First-principles data

* Sr3Ca3As4P2 (P-62m, no. 189): GW (G0W0@r²SCAN) calculated band gap 1.12 eV
* AgPd2(PO4)2 (Fddd, no. 70): DFT-r2SCAN calculated band gap 0.00 eV
* LiMnP3O9 (P212121, no. 19): r²SCAN+U calculated band gap 4.76 eV
* Na2CrMoO4 (P2/m): DFT-HSE06 calculated band gap 3.00 eV
* Cs2UI6 (Fm-3m, no. 225): DFT-HSE06 calculated band gap 2.60 eV
* BaGaPO (P3m1, no. 156): DFT-HSE06 calculated band gap 2.40 eV
* LaPS4 (P21/m): DFT-HSE06 calculated band gap 3.09 eV
* Ca3ScAl8 (R3m, no. 160): DFT-r2SCAN calculated band gap 0.00 eV
* PbCuScSeS2 (Cmcm): DFT-r2SCAN calculated band gap 0.98 eV
* PtSbS (P213): DFT-HSE06 calculated band gap 0.00 eV; vs experiment: band gap = 0 eV (a metal, no gap)
* C6H18B3Cl6N3Si3 (R3c, no. 161): DFT-HSE06 calculated band gap 6.72 eV
* Pd12PtCu6 (R-3, no. 148): DFT-r2SCAN calculated band gap 0.00 eV
* Cu2AlCrO4 (P-3m1, no. 164): DFT-HSE06 calculated band gap 3.54 eV; vs experiment: Cu2AlCrO4 (alloy, R-3m): smallest direct gap = 3.17 eV (film, transmittance)
* CsAg2InBr6 (R3, no. 146): DFT-HSE06 calculated band gap 2.22 eV
* TaIrSe4 (Pmn21, no. 31): DFT-HSE06 calculated band gap 0.71 eV
* Ca2InAlF8 (P2/m, no. 10): DFT-r2SCAN calculated band gap 2.44 eV
* Sr2Cr2F10·H2O (Cmce, no. 64): DFT-HSE06 calculated band gap 5.23 eV
* Rb4NpPu3O12 (Immm, no. 71): DFT-HSE06 calculated band gap 2.47 eV
* KPdF5 (C2/c, no. 15): DFT-HSE06 calculated band gap 2.73 eV
* C19H11Cl2N3O2S (P-1, no. 2): r²SCAN+rVV10 calculated band gap 2.23 eV
* C2H2F5N3S (P21/c): r²SCAN+rVV10 calculated band gap 4.95 eV
* Ba2YCu5S6 (C2/m, no. 12): DFT-r2SCAN calculated band gap 1.10 eV
* Ba6PdSb2N (P21/c, no. 14): DFT-HSE06 calculated band gap 0.00 eV
* LiTlNiF6 (P42nm, no. 102): DFT-HSE06 calculated band gap 3.82 eV
* TlPdAuCl6 (Cm, no. 8): DFT-HSE06 calculated band gap 1.36 eV
* MgMn4O8 (R-3m): r²SCAN+U calculated band gap 1.12 eV
* Cu3Cr3Te8 (R-3m): DFT-HSE06 calculated band gap 0.00 eV
* FrNaCdS2 (I-4m2, no. 119): r²SCAN+rVV10 calculated band gap 2.05 eV
* Sr2InN2 (Cmce, no. 64): DFT-HSE06 calculated band gap 0.00 eV
* Ag3Se2 (P-421m, no. 113): DFT-HSE06 calculated band gap 0.00 eV
* KScGeCl6 (P-31c, no. 163): DFT-HSE06 calculated band gap 4.39 eV
* Na2Zn(PO4)(OH) (P21/c, no. 14): DFT-HSE06 calculated band gap 5.62 eV